Q: What does DFT-r2SCAN give for the Zn_Pt defect in Hf2MoPt intermetallic (Fm-3m) (substituted fraction x = 1/8)?
A: The lattice parameter along the a axis is 6.570 angstrom, the mean dopant-site bond length (CN = 8) is 2.836 angstrom and the change in average atomic volume is 0.064 %.

Task: estimate the DFT-PBEsol result for ZrTl2Ga intermetallic (Fmmm).
Answer: lattice parameter along the a axis 5.868 angstrom, lattice parameter b 5.883 angstrom, c 9.862 angstrom, density 11.12 g/cc, average nearest-neighbor distance ⟨dNN⟩ 2.934 angstrom and average nearest-neighbor distance around Zr (CN = 12) 3.128 angstrom

Experimentally, SmC3O6H3 (R3m) has a = 10.503, c = 4.006 Å (293 K, diffraction).
Task: estimate the DFT-PBEsol result for SmC3O6H3 (R3m).
Answer: lattice parameter along the a axis 10.53 angstrom and c 4.009 angstrom

Task: estimate the DFT-r2SCAN result for the Cd_Zn defect (site 1 of 3) in Sr2Ag3Zn4Sn intermetallic (C222) (substituted fraction x = 1/12).
Answer: lattice parameter along the a axis 6.314 angstrom, lattice parameter b 6.319 angstrom, c 11.22 angstrom, mean dopant-site bond length (CN = 4) 2.758 angstrom and change in average atomic volume 1.204 %

Task: estimate the DFT-HSE06 result for ScInN2 (P3m1).
Answer: lattice parameter along the a axis 3.552 angstrom, c 10.82 angstrom, density 5.277 g/cc, average nearest-neighbor distance ⟨dNN⟩ 2.113 angstrom and minimum nearest-neighbour distance 2.072 angstrom

Q: What does DFT-HSE06 give for MgCd5S2Te4 (Cm)?
A: The lattice parameter along the a axis is 4.452 angstrom, the lattice parameter b is 7.741 angstrom and the c is 11.82 angstrom.

Task: estimate the r2SCAN+D3(BJ) result for the S_I defect in Bi2Se2ClI (P3m1) (substituted fraction x = 1/4).
Answer: lattice parameter along the a axis 4.122 angstrom, c 12.92 angstrom, mean dopant-site bond length (CN = 3) 2.766 angstrom and change in average atomic volume -1.714 %

Task: estimate the DFT-r2SCAN result for SrIn5 intermetallic (F-43m).
Answer: lattice parameter along the a axis 8.811 angstrom

Task: estimate the DFT-r2SCAN result for TiVW4N6 (Pm).
Answer: lattice parameter along the a axis 5.686 angstrom, lattice parameter b 2.803 angstrom and c 7.514 angstrom

When Sr3Cr2O8 (R-3m) is measured, a = 5.562, c = 20.221 Å (trigonal R-3m, single crystal, earlier single-crystal diffraction).
Task: estimate the DFT-r2SCAN result for strontium chromium oxide (Sr3Cr2O8) (R-3m).
Answer: lattice parameter along the a axis 5.555 angstrom and c 20.18 angstrom

Q: What does DFT-r2SCAN give for the Sb_Si defect in platinum gallium silicide (PtGaSi) (F-43m) (substituted fraction x = 1/8)?
A: The lattice parameter along the a axis is 5.899 angstrom, the mean dopant-site bond length (CN = 4) is 2.652 angstrom and the change in average atomic volume is 2.790 %.

As measured, Sr3NiIrO6 (R-3c) has a = 9.578, c = 11.132 Å (K4CdCl6 type).
Task: estimate the DFT-r2SCAN result for strontium nickel iridium oxide (Sr3NiIrO6) (R-3c).
Answer: lattice parameter along the a axis 9.611 angstrom and c 11.06 angstrom

Task: estimate the DFT-PBEsol result for a (110)-oriented slab of Rb2TeO2F4 (film thickness ca. 10 Å, Miller–Bravais indices {10-10} in the underlying hexagonal lattice).
Answer: lattice parameter along the a axis 4.918 angstrom, lattice parameter b 6.027 angstrom, average nearest-neighbor distance ⟨dNN⟩ 2.115 angstrom and height difference Δz between the highest and lowest atoms 8.442 angstrom

Task: estimate the DFT-HSE06 result for ScOF (Pnma).
Answer: lattice parameter along the a axis 7.249 angstrom, lattice parameter b 3.417 angstrom and c 5.402 angstrom

Q: What does DFT-r2SCAN give for Ag2AuSn intermetallic (P4/mmm)?
A: The lattice parameter along the a axis is 4.160 angstrom and the c is 4.372 angstrom.

Task: estimate the DFT-r2SCAN result for Sn substituting for Ca in K2NiF4-type Ca2SiO4 (I4/mmm) (1 in 10).
Answer: lattice parameter along the a axis 3.583 angstrom, c 11.77 angstrom, mean dopant-site bond length (CN = 9) 2.554 angstrom and change in average atomic volume 1.501 %

Q: What does DFT-r2SCAN give for a vanadium substitutional on Sn in stannite Cu2CoSnSe4 (substituted fraction x = 1/4)?
A: The lattice parameter along the a axis is 5.618 angstrom, the c is 11.29 angstrom, the mean dopant-site bond length (CN = 4) is 2.432 angstrom and the change in average atomic volume is -1.492 %.

Task: estimate the DFT-r2SCAN result for the Ir_Ag defect in chalcopyrite AgAlS2 (substituted fraction x = 1/10).
Answer: lattice parameter along the a axis 5.727 angstrom, c 10.18 angstrom, mean dopant-site bond length (CN = 4) 2.349 angstrom and change in average atomic volume -1.698 %

Q: What does DFT-r2SCAN give for the Si_As defect (site 2 of 3) in In8As3Sb5 (Cm) (substituted fraction x = 1/9)?
A: The lattice parameter along the a axis is 7.811 angstrom, the lattice parameter b is 4.511 angstrom, the c is 29.70 angstrom, the mean dopant-site bond length (CN = 4) is 2.616 angstrom and the change in average atomic volume is -0.307 %.

Task: estimate the DFT-r2SCAN result for Br substituting for Te (4-fold site) in K2Te5 (C2/m) (1 in 20).
Answer: lattice parameter along the a axis 11.47 angstrom, lattice parameter b 8.961 angstrom, c 5.867 angstrom, mean dopant-site bond length (CN = 4) 3.359 angstrom and change in average atomic volume -0.076 %

Task: estimate the DFT-r2SCAN result for Sr2IrN2 (I4/mmm).
Answer: lattice parameter along the a axis 3.904 angstrom and c 12.51 angstrom

Q: What does DFT-r2SCAN give for Mg3NbCo8 intermetallic (P3m1)?
A: The lattice parameter along the a axis is 4.806 angstrom and the c is 7.830 angstrom.

Q: What does DFT-PBEsol give for the Mo_Fe defect (site 4 of 4) in MnFe9Co2 intermetallic (P4/mmm) (substituted fraction x = 1/18)?
A: The lattice parameter along the a axis is 3.965 angstrom, the c is 8.469 angstrom, the mean dopant-site bond length (CN = 8) is 2.475 angstrom and the change in average atomic volume is 2.105 %.

Task: estimate the DFT-r2SCAN result for CaIrO3-type MnGeO3 (remark: not the ground state).
Answer: lattice parameter along the a axis 2.855 angstrom, lattice parameter b 9.649 angstrom and c 7.023 angstrom